Calculated properties

formula; space group; case; functional; remark; result; expt.
NiCu2Al; Cmmm; -; EAM (force field); doubtful: it relaxed to a cell whose proportions differ from the given one's by over 8%; V/N 12.8 Å³ per atom; -
Na; Im-3m; -; r2SCAN; -; "near-Fermi-level density of states (DOS, window half-width ≈ 0.2 eV) 0.449 states/eV per atom; mean Fermi velocity ⟨v_F⟩ 11.11 10⁵ m/s"; -
Mg3ZnO4; P4/mmm; -; LDA; doubtful; "Poisson's ratio ν_H in the Hill approximation 0.226; longitudinal sound velocity v_l (polycrystalline) 8.537 km/s"; -
Zn4SSe3; Pmm2; at 6 GPa; rev-vdW-DF2; doubtful: the average over energy may be far from the value at the Fermi level itself, and can even change the other way; near-Fermi-level density of states (DOS, window half-width ≈ 0.2 eV) 0.220 states/eV per atom; -
MnFePtNi; P4mm; -; PET-OMat-S (machine-learned potential); -; K_0 178 GPa; -
LaYAl2O6; P4/mmm; -; PBE; -; effective mass of electrons 0.52 mₑ; -
TaNbC2; P4/mmm; at 2.5 GPa; PET-OMat-S (machine-learned potential); -; V/N 11.2 Å³ per atom; -
BaSiO2S; P4/mmm; -; MACE-MPA-0 (machine-learned potential); -; formation energy per atom -1.73 eV/atom; -
Ga6Al2NP7; Pm; -1.6% biaxial strain in the (100) plane; PBE; -; "reciprocal of the direction-averaged inverse hole effective mass 0.237 mₑ; strain-induced change in total energy 6.023 meV per atom; mean in-plane normal stress in the tension-positive convention -2.979 GPa"; -
Rb2ScAgBr6; Fm-3m; +4.5% biaxial strain in the (111) plane, other dimensions held; optB88-vdW; -; effective mass of electrons 0.52 mₑ; -
PbHgS2; R3m; -; PBE+D3; -; calculated bandgap 0.54 eV; -
Sn2Se3Te; -; sheet; rSCAN; doubtful: it includes the strain energy of another functional's geometry; formation energy per atom -0.31 eV/atom; -
CrMn3Ge4; R3; -2.4% uniaxial strain along [0001]; PBE; -; V/N 13.4 Å³ per atom; -
PbSc2ZrO6; R32; at 16 GPa; r2SCAN; -; effective mass of electrons 0.68 mₑ; -
BaPbHf2O6; P4/mmm; -1.5% biaxial strain in the (001) plane; PBEsol; -; strain along the (001) plane normal 0.810 %; -
Pb2GaSbO6; P4/mmm; +1.5% uniaxial strain along [110]; PBEsol; -; calculated bandgap 0.59 eV; -
CoPt; P63/mmc; spins ferromagnetic; PBEsol; -; V/N 13.1 Å³ per atom; CoPt (P4/mmm): volume = 13.34 Å³/atom (diffraction)
YSc2InN4; Pmm2; -; AM05; -; effective mass of electrons 0.25 mₑ; -
In2GaAl2Sb5; R3m; -; PBE+D3; doubtful; elastic Debye temperature θ_D 226.7 K; -
gallium(III) antimonide-I; -; -; PBE+D3(BJ); -; V/N 28.8 Å³ per atom; -
cubic sodium tetraselenoantimonate; -; +1.2% biaxial strain in the (001) plane; PBE+D3(BJ); -; V/N 25.1 Å³ per atom; unstrained Na3SbSe4 (I-43m): volume = 26.38 Å³/atom (diffraction)
Ba2MgF6; P-3m1; -; PBE; -; reciprocal of the direction-averaged inverse hole effective mass 6.871 mₑ; -
2H-SnS2; P-3m1; -; PBE+D3(BJ); without LO-TO splitting; ω_max(Γ) 334 cm^-1; highest zone-centre phonon = 339 cm⁻¹ (single crystal, room-temperature far-infrared reflectivity)
MgHgZnTe3; P3m1; -4.5% biaxial strain in the (0001) plane; PBE+D3; without LO-TO splitting; ω_max(Γ) 289 cm^-1; -
FeSe (iron monoselenide); P4/nmm; +1.5% uniaxial strain along [110]; r2SCAN; doubtful; "near-Fermi-level density of states (DOS, window half-width ≈ 0.2 eV) 0.698 states/eV per atom; mean Fermi velocity ⟨v_F⟩ 2.537 10⁵ m/s"; -
FePb2SbO6; P4/mmm; at 4 GPa; PBE; -; magnetic moment per atom 0.47 μB/atom; -
Pt3Li; Pm-3m; -; PBEsol; -; "Poisson's ratio ν_H in the Hill approximation 0.300; longitudinal sound velocity v_l (polycrystalline) 4.425 km/s; polycrystalline shear wave velocity 2.365 km/s; elastic Debye temperature θ_D 326.2 K"; -
In4C2Ge; R3m; -; LDA; doubtful: it includes the strain energy of another functional's geometry; formation energy per atom 0.85 eV/atom; -
PbVO3; Pm-3m; on the lattice of PbSbO3; LDA; -; "near-Fermi-level density of states (DOS, window half-width ≈ 0.2 eV) 0.495 states/eV per atom; spin polarisation near the Fermi level 85.60 %; largest local spin magnetic moment μ_spin 0.909 μB"; -
TiSi2C3; P3m1; -; rVV10; -; formation energy per atom 0.37 eV/atom; -
PbSiC2; I-42d; -; PET-MAD-S 1.6 (machine-learned potential); -; formation energy per atom 0.63 eV/atom; -
Pb2FeTaO6 (lead ferrotantalate); P4/mmm; -; PET-OMat-S (machine-learned potential); -; K_0 160 GPa; -